DFT results

Within PBE+D2, a 2D sheet of tin(II) iodide (SnI2) (remark: doubtful: it includes the strain energy of another functional's geometry) is found to have a formation energy of -0.75 eV/atom. yttrium orthoaluminate (YAlO3) (space group No. 155) (+2% equibiaxial strain in (0001)) was studied in PBE+D2, where its calculated smallest direct gap equals 3.827 eV. Fe2Pd3 (space group I4/mmm) (on the lattice of Fe2Co3) was studied in PBEsol, where its net magnetic moment equals 1.36 μB/atom. Within r²SCAN, In3 Mn5 O14 (space group No. 157) is found to have a net magnetic moment of 0.73 μB/atom. Within PBE, Ni4 Ti1 W1 (space group No. 216) is found to have a formation energy of -0.13 eV/atom. Within PBE, a 2D sheet of In3 Sb1 Se6 (using the Bi3SbSe6 cell parameters) is found to have an electron affinity of 5.20 eV. Within PBE, a 2D sheet of Se1 Te1 Zr1 (under an in-plane biaxial strain of -2%) (remark: doubtful) is found to have a work function of 4.95 eV. Within MACE-MPA-0 (machine-learned potential), Hf2 O6 Pb1 Sr1 (space group No. 25) (+3% equibiaxial strain in (001)) is found to have a volume of 15.0 Å³/atom. Within PBEsol, C1 Fe1 O2 Sr1 (space group No. 123) (uniaxial strain ε = -3% along [001]) is found to have a lattice constant a of 4.010 Å, a lattice constant c of 3.508 Å, a density of 5.519 g/cm³, a mean distance to the nearest neighbour of 2.036 Å, a shortest distance from O to its first shell of neighbours of 2.005 Å and a longest distance from O to its first shell of neighbours of 2.005 Å. Within HSE06@PBE, Br5 Cl1 Rb6 (space group No. 12) (biaxially strained by +1% in the (100) plane, cell otherwise fixed) is found to have a calculated band gap of 5.20 eV. Within SCAN, Ge1 Hf3 O8 (space group No. 115) (remark: doubtful: it includes the strain energy of another functional's geometry) is found to have a formation energy of -3.23 eV/atom. Ge1 Mn2 Mo1 O7 (space group No. 8) was studied in PBEsol+U, where its largest spin moment on one atom equals 4.548 μB. Within PBE, ordered Zr0.5Ti0.5Si (space group No. 11) (+0.8% equibiaxial strain in (001)) is found to have a lattice constant a of 5.223 Å, a lattice constant b of 3.753 Å, a lattice constant c of 6.767 Å, a density of 4.889 g/cm³, a mean distance to the nearest neighbour of 2.564 Å and a shortest distance from Si to its first shell of neighbours of 2.442 Å. Cs1 H4 Li1 O5 S1 (space group No. 8) (-1.5% equibiaxial strain in (001)) was studied in PBE, where its energy relative to the unstrained cell equals 1.249 meV/atom and its mean in-plane stress, positive in tension equals -0.755 GPa. Within PET-OMat-S (machine-learned potential), post-perovskite calcium iridate (P = 16 GPa) is found to have a volume of 10.7 Å³/atom. In the lab, CaIrO3 (Cmcm) at ambient pressure shows a volume of 11.34 Å³/atom (298 K, diffraction). Within PBE+D3(BJ), Hf2 Se6 Zr1 (space group No. 164) (biaxially strained by +2.4% in the (0001) plane, cell otherwise fixed) is found to have a calculated band gap of 0.29 eV. Ag4ClI3 (space group P3m1) (+4.5% shear strain between [1-100] and [0001]) was studied in PBE+D3(BJ), where its mean distance to the nearest neighbour equals 2.778 Å, its shortest distance from I to its first shell of neighbours equals 2.773 Å and its longest distance from I to its first shell of neighbours equals 3.048 Å. Within PET-OMat-S (machine-learned potential), ordered Hg0.5Zn0.5S (space group No. 156) (P = 1 GPa) is found to have a volume of 23.0 Å³/atom. Within PBEsol, In5AlP6 (space group Cm) (+3% uniaxial strain along [001], other dimensions held) is found to have a hole mass (harmonic mean over directions) of 0.141 m_e, an energy relative to the unstrained cell of 6.584 meV/atom and a uniaxial stress, positive in tension of 2.876 GPa. cubic CaVO3 (space group Pm-3m) was studied in r²SCAN (remark: doubtful), where its largest spin moment on one atom equals 0.986 μB. Within SevenNet-0 (machine-learned potential), CoNi3Si8 (space group Pm-3m) (+0.5% biaxial strain in the (001) plane) is found to have an energy relative to the unstrained cell of 0.109 meV/atom and a mean in-plane stress, positive in tension of 0.268 GPa. Within LDA, Hf1 O6 Pb1 Sr2 (space group No. 225) is found to have a lowest optical phonon at the zone centre (negative if imaginary) of -199.6 cm⁻¹. Y3In2AlN6 (space group P4mm) was studied in HSE03, where its calculated band gap equals 1.15 eV. Zr6NiZn (space group Pm-3) (+1.6% uniaxial strain along [111]) was studied in rSCAN, where its density of states within about 0.2 eV of the Fermi level equals 1.192 states/eV per atom.